| Formula | Space group | Theory | Result | experiment |
|---|---|---|---|---|
| thallium protactinium oxide TlPaO$_4$ | #166 | DD-r²SCANH with spin-orbit coupling | DD-r2SCANH minimum direct gap minus fundamental gap 0.55 eV | - |
| Ba$_3$Sc$_2$O$_5$Cl$_2$ | #139 | G0W0 from r²SCAN | lowest direct E$_g$^QP (G0W0 from r2SCAN) 6.12 eV; minimum direct gap minus fundamental gap from G0W0 on top of r2SCAN 0.30 eV | - |
| trisodium vanadate (Na$_3$VO$_4$) | #5 | DFT-r2SCAN | volume per atom 14.1 Å³ per atom | - |
| titanium carbide Ti$_6$C | #166 | DFT-PBEsol | phonon-limited resistivity along the most conductive direction at room temperature 46.53 μΩ-cm; ratio of the largest to the smallest principal resistivity 3.68; resistivity due to phonon scattering at 77 K, calculated with Ziman's formula 9.59 μΩ-cm; phonon-limited temperature coefficient of resistivity α (300 K) 0.37 % per K; Drude relaxation time at room temperature 7.6 fs; PBEsol plasma energy 3.24 eV | - |
| ytterbium nickel hydride YbNiH$_3$ | #221 | DFT-r2SCAN | ρ 9.20 g/cm3; cohesive energy per atom 3.28 eV per atom; density of states at the Fermi level 0.43 per eV per atom | - |
| vacancy-ordered double perovskite rubidium hexachlorotellurate | - | vdW-DF-cx | volume per atom 29.8 Å³ per atom | volume = 29.77 Å³/atom (diffraction) |
| Hg$_2$AsCl | #51 | r²SCAN+rVV10 | magnetic moment 0.00 μB/atom | - |
| cubic perovskite cesium lead trichloride | - | r²SCAN+rVV10 | volume per atom 35.6 Å³ per atom | volume = 35.22 Å³/atom (diffraction) |
| LaCu4PO | Cmcm | DFT-PBEsol | transport spin polarisation P$_t$ (negative for minority spin) 0.0 %; plasma frequency spread Δω$_p$ (max − min) 4.31 eV | - |
| Rh3Pb7 | Im-3m | a learned potential, quasi-harmonic to first order, on a structure that the potential relaxed and DFT didn't | average linear thermal expansion coefficient at room temperature (machine-learning potential) 14.9 ppm/K; linear thermal expansivity α averaged over 300–1000 K with a machine-learned force field 15.1 ppm/K; thermodynamic Grüneisen parameter at room temperature computed with a machine-learned interatomic potential 2.25; MLIP-predicted isochoric thermal pressure coefficient at room temperature 4.02 MPa/K; lattice thermal expansion coefficient (1/a)(da/dT) at room temperature with an ML potential 14.9 ppm/K; b-axis CTE at room temperature (ML potential) 14.9 ppm/K | - |
| AgHg$_2$SbF$_6$ | #148 | r²SCAN+rVV10 | ρ 7.97 g/cm3; E$_{hull}$ (compound itself excluded from the hull) 21 meV per atom; cohesive energy per atom 3.09 eV per atom; density of states at the Fermi level 0.08 per eV per atom | - |
| zirconium nitride bromide (ZrNBr) | #123 | r²SCAN+rVV10 | ρ 4.79 g/cm3; E$_{hull}$ (compound itself excluded from the hull) 1243 meV per atom; cohesive energy per atom 4.79 eV per atom; density of states at the Fermi level 0.27 per eV per atom | - |
| cesium indium oxide CsInO$_2$ | #122 | r²SCAN+rVV10 | ρ 5.66 g/cm3; E$_{hull}$ (compound itself excluded from the hull) 14 meV per atom; cohesive energy per atom 4.01 eV per atom | - |
| TaTe4 | P4/mcc | r²SCAN+rVV10 | transport spin polarisation P$_t$ (negative for minority spin) 0.0 %; r.m.s. velocity on the Fermi surface 4.83 10⁵ m/s; lowest intraband plasma frequency over all polarization directions 2.01 eV; ρλ figure of merit 41.7 10⁻¹⁶ Ω m²; minimum ρλ over the transport axes 22.9 10⁻¹⁶ Ω m²; resistivity × electron MFP, worst axis 70.7 10⁻¹⁶ Ω m² | - |
| Li2Ge2O5 | P4/nmm | DFT-r2SCAN | magnetic moment 0.00 μB/atom | - |
| LaTaSiO$_6$ | #149 | DFT-r2SCAN | high-frequency dielectric constant 3.89; lowest optical phonon frequency ω$_{opt}$(Γ) 109 cm^-1; highest zone-centre vibrational frequency including the LO shift 793 cm^-1; mean infrared-active phonon frequency 146 cm^-1 | - |